Q: What does r2SCAN50 give for Mg₂YNbO₆ in R3 (same cell size and shape as Mg₂ScNbO₆)?
A: The calculated minimum direct energy gap is 8.948 eV.

Q: What does LDA give for LiGaTe2 in P-4m2?
A: The calculated minimum direct energy gap is 0.544 eV.
Experimentally, LiGaTe2 (I-42d) has a band gap of 2.41 eV.

Q: What does HSE06 give for Ba₂AgAuO₄ in C2/m?
A: The calculated minimum direct energy gap is 2.695 eV, the hole eff. mass (directional harmonic avg.) is 1.110 m_0, the G_VRH is 24.35 GPa, the VRH Young's modulus is 66.19 GPa, the VRH Poisson's ratio is 0.359 and the polycrystalline longitudinal sound velocity is 3.846 km s⁻¹.

Task: estimate the evGW0@r2SCAN result for gallium(III) nitride (under uniaxial strain of +1.2% in the [11-20] direction) (remark: doubtful: the result may have an error that comes from the set-up or the analysis).
Answer: calculated minimum direct energy gap 3.305 eV
As measured, unstrained GaN (2H, P63mc) has a band gap of 3.4 eV.

Q: What does LAK give for CaHOBr in P6₃mc?
A: The calculated minimum direct energy gap is 5.213 eV.

Q: What does LDA give for Mg₃Zn₂Te₅ in I-4m2?
A: The calculated minimum direct energy gap is 1.657 eV.

Task: estimate the B1WC result for Lu₂ZnTiO₆ in R-3.
Answer: calculated minimum direct energy gap 4.723 eV

Task: estimate the WC result for Pb₄Cd₂Se₅Te in P-3m1.
Answer: calculated minimum direct energy gap 0.258 eV

Task: estimate the optB88-vdW result for Ga₅PAs₄ in I-4.
Answer: calculated minimum direct energy gap 0.522 eV
Measurements on GaP0.2As0.8 (alloy, F-43m) find a band gap of 1.65 eV (300 K, direct, electroreflectance).

Q: What does HISS give for In₅P₂Sb₃ in I-4m2?
A: The calculated minimum direct energy gap is 0.688 eV.

Q: What does HSE06 give for Cd₅S₃SeTe in Imm2?
A: The calculated minimum direct energy gap is 1.391 eV.

Task: estimate the HSE06 result for pyrochlore yttrium hafnate.
Answer: calculated minimum direct energy gap 4.799 eV